Cu6SnSb (Fm-3m)
functional: PET-OMat-S (machine-learned potential)
volume per atom: 14.7 Å^3/atom

VPd2Au (P4/mmm)
functional: mBEEF
volume per atom: 14.8 Å^3/atom

PtCu4 (I4/m)
functional: HSE06 hybrid DFT
volume per atom: 12.7 Å^3/atom

Ga3AlP2Sb2 (R3m)
functional: GGA-PBEsol
volume per atom: 24.3 Å^3/atom

V2Ni2PtPd (Pmm2)
functional: r2SCAN meta-GGA
volume per atom: 12.8 Å^3/atom

Ni7Ag (Fm-3m)
functional: r²SCAN-L
volume per atom: 11.6 Å^3/atom

MgZn5Se6 (Cm)
functional: HSE06 hybrid DFT
volume per atom: 23.7 Å^3/atom

LaYO3 (R-3)
functional: GGA-PBEsol
volume per atom: 15.7 Å^3/atom

CaFeOSe (P21)
functional: r2SCAN meta-GGA
volume per atom: 18.8 Å^3/atom

TaMo4N5 (Amm2)
functional: HSE06 hybrid DFT
volume per atom: 10.0 Å^3/atom

CaGa2S4 (Cccm)
functional: r2SCAN meta-GGA
volume per atom: 22.2 Å^3/atom
experiment: CaGa2S4 (P21/c): volume = 22.55 Å³/atom (270 K, diffraction)

Ti2RuPdGa2 (P-6m2), at 12 GPa
functional: r2SCAN meta-GGA
volume per atom: 13.9 Å^3/atom

AuGaTe2 (I-42d)
functional: HSE06 hybrid DFT
volume per atom: 29.9 Å^3/atom

CaAu2Al (P63/mmc)
functional: BLYP
volume per atom: 22.2 Å^3/atom

Ti2ZrVGe2 (P-4m2), -1% biaxial strain in the (001) plane
functional: r2SCAN meta-GGA
volume per atom: 16.5 Å^3/atom

Na2TiTeO6 (R3)
functional: r2SCAN meta-GGA
volume per atom: 12.4 Å^3/atom

IBr (P21/c), at 4 GPa
functional: r²SCAN+D3(BJ)
volume per atom: 30.7 Å^3/atom

Hf3CN2 (I4/mmm)
functional: rSCAN
volume per atom: 11.8 Å^3/atom

TlScF6 (R-3), at 20 GPa
functional: HISS
volume per atom: 11.4 Å^3/atom

PbSnSSe (R3m), +1.6% uniaxial strain along [1-100]
functional: r2SCAN meta-GGA
volume per atom: 27.3 Å^3/atom

AlBP2 (P3m1), at 5 GPa
functional: mBEEF
volume per atom: 15.2 Å^3/atom

α-NaCoO2, -2% biaxial strain in the (0001) plane
functional: DFT-LDA
volume per atom: 8.7 Å^3/atom

LiHIBr (Cm)
functional: DFT-LDA
volume per atom: 22.9 Å^3/atom

Mg2Cd3S3Te2 (R3m)
functional: PET-OMat-S+D3(BJ) (machine-learned potential)
volume per atom: 27.8 Å^3/atom

NbSn2PtS8 (P2/m)
functional: optPBE-vdW
volume per atom: 22.8 Å^3/atom

NiIn2 (Fm-3m)
functional: SCAN+rVV10
volume per atom: 19.1 Å^3/atom

RhCu2Ag2 (C2/m)
functional: MACE-MPA-0 (machine-learned potential)
volume per atom: 14.9 Å^3/atom

HfInSe (P4/nmm)
functional: vdW-DF3-opt2
volume per atom: 21.1 Å^3/atom

K2Li4LaAcAs4 (C2/m)
functional: PET-MAD-S 1.6 (machine-learned potential)
volume per atom: 25.2 Å^3/atom

Zr3TiN (Pm-3m)
functional: HSE06 hybrid DFT
volume per atom: 18.0 Å^3/atom

SrAuSb (P-6m2), +0.8% uniaxial strain along [11-20]
functional: MACE-MPA-0 (machine-learned potential)
volume per atom: 28.8 Å^3/atom
experiment: unstrained SrAuSb (P63/mmc): volume = 27.40 Å³/atom (diffraction)

LiAgAl2S4 (I-4)
functional: vdW-DF-cx
volume per atom: 20.6 Å^3/atom